First-principles data

Fe2PtNi (I4/mmm) by PBE -> volume 12.8 Å³ per atom
intermetallic Cu2NiSn (Amm2, #38) by PBEsol -> volume 13.3 Å³ per atom [experiment: Cu2NiSn (Fm-3m): volume 13.26 Å³/atom (diffraction)]